Computed values

Task: estimate the PBEsol0 result for La2LuAlO6 (P-6m2, No. 187).
Answer: calculated Eg^dir 5.729 eV

Task: estimate the HSE06@PBE result for ordered Cd0.5Zn0.5S (R3m, No. 160) (on the lattice of CdZnSe2).
Answer: calculated Eg^dir 1.805 eV

Task: estimate the PBEsol result for Pb2Cd3S4Se (Imm2, No. 44) (-0.75% biaxial strain in the (001) plane).
Answer: calculated Eg^dir 1.099 eV

Task: estimate the HSE06@PBE result for β-NaS (P6_3/mmc, No. 194) (+3% biaxial strain in the (0001) plane, other dimensions held).
Answer: calculated Eg^dir 2.371 eV

Task: estimate the HSE06@PBE result for CsLiClBr (R3m) (at 1.5 GPa).
Answer: calculated Eg^dir 5.368 eV

In the lab, unstrained SnO2 (rutile, P42/mnm) shows a band gap of 3.5 eV.
Q: What does HSE06@PBE give for tetragonal rutile SnO2 (+0.75% uniaxial strain along [001])?
A: The calculated Eg^dir is 2.288 eV.

Task: estimate the HSE06 result for ordered Ge0.625Si0.375 (P3m1, No. 156) (+1% uniaxial strain along [11-20], other dimensions held).
Answer: calculated Eg^dir 0.767 eV

Q: What does r2SCAN give for a two-dimensional (2D) nanosheet of ZrMo2O8 (+1% biaxial strain in its plane)?
A: The calculated Eg^dir is 3.783 eV.

Q: What does GW (G₀W₀@PBE) give for Sc2Ge2Te5 (P-3m1, No. 164)?
A: The calculated Eg^dir is 1.130 eV.

Task: estimate the r²SCAN0 result for Na2TiO3 (C2/c, No. 15) (+1% uniaxial strain along [001], other dimensions held).
Answer: calculated Eg^dir 6.169 eV

Experimentally, unstrained In0.5Ga0.5P (R3m) has a band gap of 1.8 eV (spontaneously ordered sample, approximate value).
Q: What does LDA give for CuPt-ordered In0.5Ga0.5P (-2% biaxial strain in the (0001) plane)?
A: The calculated Eg^dir is 0.678 eV.

Q: What does HSE06@PBE give for HfSi3O8 (Fmm2, No. 42) (at 1.5 GPa)?
A: The calculated Eg^dir is 6.567 eV.

Q: What does PBE0 give for La2YAl3O9 (P-3m1, No. 164)?
A: The calculated Eg^dir is 5.752 eV.

Task: estimate the WC result for spinel ZnIn2O4 (Fd-3m) (-1.2% uniaxial strain along [001]).
Answer: calculated Eg^dir 1.219 eV

Q: What does GW (G₀W₀@LDA) give for LiAsBr4 (C2/m, No. 12)?
A: The calculated Eg^dir is 3.523 eV.

As measured, PbF2 (Fm-3m) has a band gap of 5.84 eV (298 K, reflectance).
Task: estimate the GW (G₀W₀@PBE) result for PbF2 (Fm-3m, No. 225).
Answer: calculated Eg^dir 6.554 eV

Task: estimate the PBEsol result for a two-dimensional (2D) nanosheet of BiTeI (+2% biaxial strain in its plane).
Answer: calculated Eg^dir 1.770 eV

Q: What does GW (G₀W₀@PBE) give for ordered Cd0.5Hg0.5Br2 (P-4m2, No. 115) (+2% biaxial strain in the (001) plane)?
A: The calculated Eg^dir is 2.998 eV.

Task: estimate the GW (G₀W₀@PBEsol) result for RbKTiCl6 (F-43m, No. 216) (+1% uniaxial strain along [001], other dimensions held).
Answer: calculated Eg^dir 4.728 eV

Q: What does PBEsol give for Pb3Ti2SiO9 (P4/mmm, No. 123) (at 2.5 GPa)?
A: The calculated Eg^dir is 1.124 eV.

Q: What does PBEsol give for Cs4HfSnCl12 (R-3m, No. 166)?
A: The calculated Eg^dir is 2.939 eV.

Experimentally, B6As (R-3m) has a smallest direct gap of 3.46 eV (film, room-temperature spectroscopic ellipsometry).
Q: What does HSE06@PBE give for boron subarsenide (B6As)?
A: The calculated Eg^dir is 3.497 eV.

Task: estimate the LDA result for Sn4S2SeTe (Pm, No. 6).
Answer: calculated Eg^dir 0.681 eV

Task: estimate the GLLB-SC result for Mg2TiO4 (Fd-3m, No. 227) (on the lattice of Mg2SiO4).
Answer: calculated Eg^dir 7.494 eV